Compound  Symmetry  System  lab value  Theory  Remark  Result
cesium lithium chromate  F-43m  -3% biaxial strain in the (111) plane  -  PBE  -  a-axis length 8.131 Å; mass density 3.168 g cm⁻³; mean distance to the closest neighbouring atom 1.918 Å; minimum first-shell distance around O 1.644 Å; longest O bond length in the first coordination shell 1.659 Å; ε⊥ (normal to the (111) plane) 2.352 %
ScIn2AlO6  R3  -  -  PBEsol  -  a-axis length 5.265 Å; lattice constant c 13.96 Å; mass density 5.910 g cm⁻³; mean distance to the closest neighbouring atom 1.983 Å; minimum first-shell distance around Sc 2.039 Å; longest Sc bond length in the first coordination shell 2.190 Å
hafnium silicate  Fmmm  -1.6% uniaxial strain along [010]  unstrained HfSiO4 (phase not stated): density 6.97 g/cm³  r²SCAN  -  a-axis length 5.577 Å; cell length b 13.26 Å; lattice constant c 15.10 Å; mass density 3.218 g cm⁻³; mean distance to the closest neighbouring atom 1.716 Å; minimum first-shell distance around Hf 1.906 Å
NiO6Sr2Te  I4/m  -  NiO6Sr2Te (monoclinic distorted perovskite, C2/m): density 6.15 g/cm³ (X-ray density, X-ray diffraction)  PBEsol  not the ground state  a-axis length 5.514 Å; lattice constant c 8.071 Å; mass density 6.192 g cm⁻³; mean distance to the closest neighbouring atom 2.076 Å
yttrium niobate  P2/c  +0.75% biaxial strain in the (010) plane  unstrained YNbO4 (C2/c): density 5.52 g/cm³  PBE  -  a-axis length 5.174 Å; cell length b 5.447 Å; lattice constant c 5.382 Å; mass density 5.411 g cm⁻³; mean distance to the closest neighbouring atom 1.985 Å; minimum first-shell distance around O 1.869 Å
TaMoS4  P-6m2  at 0.5 GPa  -  PBE+D3(BJ)  -  a-axis length 3.223 Å; lattice constant c 11.93 Å; mass density 6.269 g cm⁻³; mean distance to the closest neighbouring atom 2.431 Å; average nearest-neighbor distance at the 6-coordinate Ta site 2.449 Å
BaSrTi2O6  Cm  +1.5% biaxial strain in the (001) plane  -  PBEsol  -  a-axis length 5.664 Å; cell length b 5.657 Å; lattice constant c 7.778 Å; mass density 5.552 g cm⁻³; mean distance to the closest neighbouring atom 2.053 Å; minimum first-shell distance around O 1.872 Å
ordered Ge0.5Si0.5O2  C2  -0.75% uniaxial strain along [100]  -  PBE  -  a-axis length 8.974 Å; cell length b 5.052 Å; lattice constant c 9.071 Å; mass density 2.871 g cm⁻³; mean distance to the closest neighbouring atom 1.677 Å; minimum first-shell distance around Si 1.644 Å
ordered Mg0.5Zn0.5O  P4/mmm  +3% biaxial strain in the (001) plane  -  PBEsol  -  a-axis length 3.094 Å; lattice constant c 4.138 Å; mass density 5.101 g cm⁻³; mean distance to the closest neighbouring atom 2.069 Å; minimum first-shell distance around Mg 2.069 Å; longest Mg bond length in the first coordination shell 2.188 Å
Li2ZrMoO6  R3  -  -  PBEsol  -  a-axis length 5.239 Å; lattice constant c 14.06 Å; mass density 4.428 g cm⁻³; mean distance to the closest neighbouring atom 1.940 Å
HfNb4N5  I4/m  -  -  PBE  -  a-axis length 7.097 Å; lattice constant c 4.384 Å; mass density 9.328 g cm⁻³; mean distance to the closest neighbouring atom 2.184 Å; minimum first-shell distance around N 2.183 Å; longest N bond length in the first coordination shell 2.354 Å
ClIn5S5  P2_1/m  +0.75% biaxial strain in the (001) plane  ClIn5S5 (P21/m): a = 8.927, b = 3.906, c = 14.951 Å (X-ray diffraction, on the paper's own axes)  PBE  -  a-axis length 9.144 Å; cell length b 4.014 Å; lattice constant c 15.22 Å; mass density 4.585 g cm⁻³; mean distance to the closest neighbouring atom 2.658 Å; minimum first-shell distance around S 2.541 Å
titanium orthosilicate  P6_3mc  -  -  PBEsol  -  a-axis length 5.609 Å; lattice constant c 9.146 Å; mass density 1.865 g cm⁻³; mean distance to the closest neighbouring atom 1.662 Å; minimum first-shell distance around O 1.634 Å; longest O bond length in the first coordination shell 1.799 Å
Mn3O7Sn  P2_1/m  -  -  PBE+U  -  a-axis length 6.452 Å; cell length b 3.689 Å; lattice constant c 10.63 Å; β (conventional cell) 99.00 °
Pb2ZrTiO6  I4/m  -  -  PBEsol  -  a-axis length 5.655 Å; lattice constant c 8.119 Å; mass density 8.309 g cm⁻³; mean distance to the closest neighbouring atom 2.111 Å; minimum first-shell distance around Zr 2.088 Å; longest Zr bond length in the first coordination shell 2.090 Å
PdPtSi  Pm  -  -  PBEsol  -  a-axis length 6.388 Å; cell length b 3.519 Å; lattice constant c 6.467 Å; mass density 12.93 g cm⁻³; mean distance to the closest neighbouring atom 2.438 Å; β (conventional cell) 119.2 °